Computed values

1. NaMgSb [P4/nmm], under uniaxial strain of +2% in the [110] direction: HSE06@PBE theoretical minimum direct energy gap 1.741 eV
2. PbSrTi2O6 [P4/mmm], lattice fixed to that of BaSrTi2O6: r2SCAN meta-GGA theoretical minimum direct energy gap 2.382 eV
3. MgSb2O6 [P-31m]: rSCAN theoretical minimum direct energy gap 3.165 eV [lab value: MgSb2O6 (P42/mnm): optical gap 4.3 eV (powder, optical)]
4. C7H5Br2NO2 [P-1]: HSE06+D3(BJ) theoretical minimum direct energy gap 3.843 eV, hole conductivity effective mass (directional harmonic mean) 2.930 mₑ
5. XeC2O4F2 [C2/m], -4.5% biaxial strain in the (100) plane, other dimensions held: HSE12 theoretical minimum direct energy gap 5.290 eV
6. FeSn2C6P6 [P-31m]: r2SCAN0 theoretical minimum direct energy gap 2.144 eV
7. AgInZnGeTe4 [I-4]: HSE06 hybrid DFT theoretical minimum direct energy gap 1.785 eV
8. Ba3Sc2Bi4 [C2/m], (100) in-plane biaxial strain of +1.5%: HSE06 hybrid DFT theoretical minimum direct energy gap 0.943 eV